Computed values

Zr4Ru3Ag2 [I4/mmm] by DFT-r2SCAN => bulk modulus B0 143 GPa
Sc2Ge3Br12 [P-3] by r2SCAN+rVV10 => bulk modulus B0 15 GPa
Ba2CuAgAs2 [Pmma] by r2SCAN+rVV10 => density 6.33 g/cm³, signed distance to the hull of all other phases (positive above) 7 meV atom⁻¹, cohesive energy of the solid 3.90 eV/atom
beta-cristobalite-type GeO2 [I-42d], (100) surface by DFT-r2SCAN (remark: perhaps lowered by a distortion) => surface energy per unit area 0.80 J m⁻²
Li4SrAl2N4 [P21/c] by DFT-r2SCAN => magnetic moment 0.00 μ_B/atom
zinc-blende beryllium telluride, hydrogen interstitial by r2SCAN+rVV10 => H–host binding energy for a single guest atom -1.85 eV, V(host + one H atom) − V(host) 12.5 Å^3, change in total cell magnetisation on addition of one hydrogen atom 1 Bohr magnetons
ordered Na1.5Li1.5Sb [P-4m2] by HSE06 with spin-orbit coupling => offset of the lowest direct bandgap above the fundamental bandgap (HSE06 hybrid functional with spin–orbit interaction) 0.05 eV, HSE06 energy gap without minus with spin-orbit interaction 0.21 eV
Sr2BeAs2 [Pmmn] by a fit to the RPA's screening (on r2SCAN's bands) => range-separation parameter μ 1.19 Å⁻¹
Fe2TiAl (311) [Fm-3m] by DFT-r2SCAN => surface energy per unit area 2.15 J m⁻²
ordered Mg0.75Zn0.25Te [P-43m] by DFT-r2SCAN => shear modulus G 16 GPa, modulus of elasticity 41 GPa
Fe2Cu (001) [C2/m], slab: large by RPBE => RPBE adsorption energy of H -0.04 eV, RPBE adsorption energy of Cl -0.79 eV, difference in energy of adsorption (H minus Cl) at the GGA-RPBE level 0.74 eV
BeSiB2P4 [I-4] by DFT-r2SCAN => E_f -0.39 eV/atom
CaGa4 [C2/m] by DFT-r2SCAN => average volume per atom 19.8 Å^3/atom
CsRb2As2Cl9 [P-3m1] by DFT-HSE06 => calculated bandgap energy 3.10 eV
Mg4HfTi3N8 (221) [C2/m] by the study of adsorption in HSE06+D4 (starting from r2SCAN+rVV10's structures) => CO adsorption energy (HSE06+D4) -0.93 eV
Ag2CdSiS4 [P21/c] by DFT-HSE06 => calculated Eg (direct) 2.35 eV, calculated energy gap including spin-orbit interaction 2.34 eV [measured: Ag2CdSiS4 (Pmn21): band gap = 2.56 eV (powder, diffuse reflectance)]
delafossite-type CuNbN2 (01-12) by DFT-r2SCAN => IP 4.96 eV
Mg2Ti3Pt23 [R-3m] by DFT-r2SCAN => E_f -0.60 eV/atom
ferroelectric tin thiohypodiphosphate by DFT-HSE06 => calculated bandgap energy 2.58 eV
Ba2MoO5 (100) [Pna21] by DFT-r2SCAN => surface energy per unit area 0.55 J m⁻²
Bi12Ta3ReO28 [P1] by DFT-HSE06 => calculated bandgap energy 1.77 eV
BiHf4Zr3O16 [P1] by DFT-r2SCAN => shear modulus G 100 GPa, modulus of elasticity 254 GPa
alpha-lead dioxide by DFT-r2SCAN => shear modulus G 46 GPa, modulus of elasticity 123 GPa
YInP2 [P3m1] by DFT-HSE06 => calculated Eg (direct) 1.62 eV, calculated energy gap including spin-orbit interaction 1.31 eV